{"formula": "trigonal Sb₂PCl", "sg": "P3m1", "xc": "DFT (LDA)", "volume [Å³ per atom]": 25}
{"formula": "trigonal SnEuNAs", "sg": "P3m1", "xc": "DFT-PBE", "volume [Å³ per atom]": 23}
{"formula": "tetragonal TiGe₂", "sg": "I4/mmm", "xc": "optB86b-vdW", "volume [Å³ per atom]": 16, "observed": "TiGe2 (Fddd): volume 15.97 Å³/atom (diffraction)"}
{"formula": "tetragonal Sb₂S₂Te", "sg": "I4/mmm", "case": "external pressure of 3 GPa", "xc": "SevenNet-0 (machine-learned potential)", "volume [Å³ per atom]": 24}
{"formula": "cubic ZrSiO₄", "sg": "F4̄3m", "xc": "rigid-ion Morse (force field)", "volume [Å³ per atom]": 24, "observed": "ZrSiO4 (I41/amd): volume 10.93 Å³/atom (diffraction)"}
{"formula": "trigonal Cd₄Mg₂S₃Se₃", "sg": "P3m1", "case": "external pressure of 8 GPa", "xc": "DFT-PBEsol", "volume [Å³ per atom]": 23}
{"formula": "tetragonal AgNaF₂", "sg": "P4/mmm", "xc": "BLYP", "volume [Å³ per atom]": 15}
{"formula": "GaSb", "case": "(001) biaxial strain, ε = +1%", "xc": "DFT-r2SCAN", "volume [Å³ per atom]": 29}
{"formula": "trigonal Al₂InAs₃", "sg": "P3m1", "xc": "MACE-MPA-0 (machine-learned potential)", "volume [Å³ per atom]": 25}
{"formula": "trigonal AsGaAlP₃", "sg": "P3m1", "xc": "DFT-PBE", "volume [Å³ per atom]": 23}
{"formula": "monoclinic ordered Ge₀.₁₂₅Si₀.₈₇₅", "sg": "Pm", "xc": "DFT-PBE", "volume [Å³ per atom]": 21}
{"formula": "rhombohedral LiNaClBr", "sg": "R3m", "xc": "DFT (LDA)", "volume [Å³ per atom]": 20}
{"formula": "monoclinic CrAuO₂", "sg": "C2/m", "xc": "SevenNet-0 (machine-learned potential)", "remark": "doubtful", "volume [Å³ per atom]": 13}
{"formula": "Tl2SnCl6", "sg": "Fm-3m", "case": "+1.6% biaxial strain in the (110) plane", "xc": "PET-MAD-S 1.6 (machine-learned potential)", "volume [Å³ per atom]": 29, "observed": "unstrained Tl2SnCl6 (Fm-3m): volume 27.53 Å³/atom (diffraction)"}
{"formula": "orthorhombic PdCo₂RuSi₈", "sg": "Pmmm", "case": "external pressure of 16 GPa", "xc": "DFT-r2SCAN", "volume [Å³ per atom]": 13}
{"formula": "rhombohedral AlGaB₃N₅", "sg": "R3m", "case": "(112̄0) biaxial strain, ε = +0.75%", "xc": "PET-OMat-S (machine-learned potential)", "volume [Å³ per atom]": 8}
{"formula": "tetragonal ordered Cd₀.₈Zn₀.₂Se", "sg": "I4̄m2", "xc": "DFT-PBEsol", "volume [Å³ per atom]": 27}
{"formula": "Cu6Hg3As4S12", "sg": "R3", "xc": "r2SCAN+D3(BJ)", "volume [Å³ per atom]": 20, "observed": "volume 20.31 Å³/atom (diffraction)"}
{"formula": "orthorhombic BN", "sg": "Fmm2", "case": "-1% strain applied along the [001] axis", "xc": "GFN1-xTB (tight binding)", "volume [Å³ per atom]": 9, "observed": "unstrained BN (F-43m): volume 5.91 Å³/atom (diffraction)"}
{"formula": "PtTe2", "sg": "P-3m1", "xc": "rev-vdW-DF2", "volume [Å³ per atom]": 25, "observed": "volume 24.43 Å³/atom (diffraction)"}
{"formula": "tetragonal MoReO₆", "sg": "P4/mmm", "case": "-1% strain applied along the [100] axis", "xc": "DFT-PBEsol", "volume [Å³ per atom]": 13}
{"formula": "rhombohedral AlInSc₂O₆", "sg": "R3", "xc": "DFT-PBE", "volume [Å³ per atom]": 11}
{"formula": "cubic Ti₂SrBaO₆", "sg": "Fm3̄m", "xc": "PBE+U", "volume [Å³ per atom]": 13}
{"formula": "monoclinic Ga₂AlScN₄", "sg": "Pm", "xc": "PW91", "volume [Å³ per atom]": 12}